Calculated properties

1. Zr3SiO4 [Imm2]: GGA-PBEsol formation energy -2.23 eV/atom
2. RbBaNiO<sub>3</sub> [Cmce, #64]: r²SCAN net spin moment 0.00 μB/atom
3. BaCaVO4 [I4mm], -3% biaxial strain in the (100) plane: PET-OMat-S (machine-learned potential) strain-induced change in total energy 13.66 meV per atom, avg. in-plane stress (+ = tension) -5.491 GPa
4. PbAs<sub>2</sub>Nb<sub>2</sub>O<sub>9</sub> [I4/mmm, #139]: LDA m<sub>e</sub>* 0.44 m_0
5. brookite TiO<sub>2</sub>, -1.5% biaxial strain in the (001) plane: GFN1-xTB (tight binding) calculated direct band gap 2.145 eV [experiment: unstrained TiO2 (brookite, Pbca): band gap = 3.3 eV (approximate value)]
6. Bi2Se3 [Pnma], -1.6% biaxial strain in the (010) plane: PBE+D3(BJ) calculated energy band gap 0.77 eV [experiment: unstrained Bi2Se3 (trigonal layered, R-3m): band gap = 0.2 eV (optical measurement)]
7. TaTiMoP<sub>3</sub> [P3m1, #156]: PET-OMat-S (machine-learned potential) volume per atom 15.2 Å3/atom
8. hexagonal Mg<sub>2</sub>Ni, +2.4% biaxial strain in the (11-20) plane: EAM (force field) (remark: doubtful: it relaxed to a cell whose proportions differ from the given one's by over 8%) volume per atom 19.6 Å3/atom [experiment: unstrained Mg2Ni (P6222): volume = 17.25 Å³/atom (diffraction)]
9. RhCo2Ni2C2 [Pbam]: GGA-PBE formation energy 0.25 eV/atom
10. ScGe2SbTe5 [P3m1], at 6 GPa: rev-vdW-DF2 cell parameter a 4.063 Å, cell length c 16.50 Å, calculated density 6.689 g/cm^3, ⟨d<sub>NN</sub>⟩ 2.857 Å, shortest Te–X distance (X in the first shell) 2.822 Å, longest center-to-vertex distance in the Te coordination polyhedron 3.159 Å
11. Hg8S7Se [P3m1]: Stillinger-Weber (force field) (remark: without LO-TO splitting) highest-frequency Γ mode without LO–TO splitting 347 cm^-1
12. NaWO<sub>2</sub> [R-3m, #166]: GGA-PBEsol calculated density 9.650 g/cm^3, ⟨d<sub>NN</sub>⟩ 2.175 Å, cell parameter a 2.811 Å, cell length c 18.02 Å, average W-site bond length (6 nearest neighbors) 2.138 Å